Computed values

[vdW-DF-cx] tetragonal NaBH₄ [P4₂/nmc, tetragonal]: unit cell dimension a = 4.323 Å, unit cell dimension c = 5.870 Å; vs expt.: a = 4.332 Å (low-temperature tetragonal, below 190 K, X-ray diffraction)
[vdW-DF3-opt2] Rh2Si [Pnma]: unit cell dimension a = 5.428 Å, lattice parameter b = 3.943 Å, unit cell dimension c = 7.411 Å; vs expt.: a = 5.41, b = 3.93, c = 7.38 Å (X-ray diffraction, on the paper's own axes)
[DFT-r2SCAN] Cl1 In1 S4 Sb2 [C2/m, monoclinic]: unit cell dimension a = 20.287 Å, lattice parameter b = 3.862 Å, unit cell dimension c = 11.787 Å; vs expt.: a = 19.877, b = 3.852, c = 11.484 Å (293 K, X-ray diffraction, on the paper's own axes)
[HSEsol] Cd1 Cs1 In1 Te3 [C2/c, monoclinic]: unit cell dimension a = 12.551 Å, lattice parameter b = 12.551 Å, unit cell dimension c = 24.326 Å, lattice angle β = 97.39 °
[HSE06+D3] chalcopyrite LiGaTe₂: unit cell dimension a = 6.184 Å, unit cell dimension c = 11.669 Å; vs expt.: a = 6.338, c = 11.701 Å (chalcopyrite, 300 K, powder XRD)
[optB86b-vdW] Cd1 Cs2 Ge3 Se8 [P2₁2₁2₁, orthorhombic]: unit cell dimension a = 7.714 Å, lattice parameter b = 12.491 Å, unit cell dimension c = 17.948 Å; vs expt.: a = 7.705, b = 12.682, c = 17.821 Å (293 K, diffraction, on the paper's own axes)
[PBE0] B19 TiPd: unit cell dimension a = 4.530 Å, lattice parameter b = 2.831 Å, unit cell dimension c = 4.861 Å; vs expt.: a = 4.55 Å (powder, X-ray diffraction, on the paper's own axes)
[PBE+D3] 2MC-Sb₅O₇I: unit cell dimension a = 6.780 Å, lattice parameter b = 12.593 Å, unit cell dimension c = 13.434 Å, lattice angle β = 121.36 °